| compound | symmetry | system | method | remark | atomic volume [Å3/atom] | lab value |
|---|---|---|---|---|---|---|
| Na2Li2CaBi2 | R-3m | - | optB88-vdW | - | 26.4 | - |
| CsCl-type YAs | Pm-3m | - | MS2 | - | 22.5 | YAs (Fm-3m): volume 24.21 Å³/atom (diffraction) |
| PbFCl-type GdOCl | - | -3% [001] uniaxial strain | SevenNet-0 (machine-learned potential) | - | 17.7 | - |
| MnPt$_4$Li$_3$ | Pmmm | - | MACE-MPA-0 (machine-learned potential) | - | 13.9 | - |
| YFe$_2$Al$_2$ | I4/mmm | spin-restricted | r2SCAN | - | 16.0 | - |
| Ir$_3$Co$_4$ | R3m | -1% [1$\bar{1}$00] uniaxial strain | PBEsol | - | 12.2 | - |
| MnCo$_3$Ga$_4$ | P4/mmm | - | PBEsol | - | 11.8 | - |
| FeSn$_2$C$_6$P$_6$ | P$\bar{3}$1m | - | LDA | - | 19.6 | - |
| CoNiAgCu | Pmm2 | -1% [001] uniaxial strain | r2SCAN | - | 12.7 | - |
| La$_2$Y$_2$Ge$_2$O | I4/mmm | - | r2SCAN | - | 24.4 | - |
| D03 Fe$_3$Al | - | - | MEAM (force field) | - | 11.9 | - |
| Fe$_2$Co$_2$Al$_3$Si | P4/mmm | -1% [001] uniaxial strain | SevenNet-0 (machine-learned potential) | - | 11.3 | - |
| HfMo$_6$P$_4$ | P$\bar{6}$m2 | - | HSE06 | - | 14.5 | - |
| Fe$_3$PtPdNi$_7$ | Pmmm | - | PBEsol | - | 11.5 | - |
| TiSnS$_2$Se$_2$ | C2/m | +1.6% (100) biaxial strain | r²SCAN+rVV10 | - | 23.1 | - |
| Mn$_2$PdNiSb$_2$ | R3m | -1% (0001) biaxial strain | MACE-MPA-0 (machine-learned potential) | - | 18.5 | - |
| La$_2$TiZnAs$_2$O$_2$ | P$\bar{4}$m2 | - | vdW-DF-cx | - | 18.9 | - |
| TaW$_6$Al | R$\bar{3}$m | - | optB88-vdW | - | 16.2 | - |
| HfPd$_2$Se$_6$ | C2/m | +2% (010) biaxial strain | r²SCAN+rVV10 | - | 24.0 | - |
| Gd$_3$SbO$_3$ | C2/m | - | PBEsol | not the ground state | 18.8 | volume 19.30 Å³/atom (293 K, diffraction) |
| Hf$_3$C$_2$Sb | P6$_3$/mmc | -0.75% (0001) biaxial strain | r2SCAN | - | 15.4 | - |
| AlB2-type MoB$_2$ | - | - | PET-MAD-S 1.6 (machine-learned potential) | - | 8.8 | volume 8.27 Å³/atom (diffraction) |
| Sc$_2$Bi$_4$O$_9$ | C2/m | - | MACE-MPA-0 (machine-learned potential) | - | 16.8 | - |
| ordered InTe$_{0.25}$S$_{0.75}$ | C2/m | ordered Cm structure with 50% unlike-atom pairs | PET-MAD-S 1.6 (machine-learned potential) | - | 27.0 | - |
| Ta$_2$Nb$_2$SiC$_2$ | R3m | - | r2SCAN | - | 14.0 | - |
| 21H-SiC | - | +1.5% (0001) biaxial strain | r2SCAN | - | 10.6 | unstrained SiC (27-layer polytype, R3m): volume 10.34 Å³/atom (diffraction) |
| CeLaCd$_3$Pb$_3$ | P$\bar{4}$m2 | +1.2% (100) biaxial strain | r2SCAN | - | 27.5 | - |
| BaSnCu2P2 | P-3m1 | - | OFR2 | - | 20.4 | - |
| Ga$_2$B$_3$N$_5$ | Cm | -1.5% (010) biaxial strain | r2SCAN | - | 7.7 | - |
| Ag7Ni2 | I4/mmm | started as I4/mmm | SOGGA11 | - | 16.8 | - |
| In$_2$Al$_5$P$_6$As | R3m | +1.5% (11$\bar{2}$0) biaxial strain | r2SCAN | - | 22.7 | - |
| ZrPdSi | Pnma | - | HISS | - | 16.2 | - |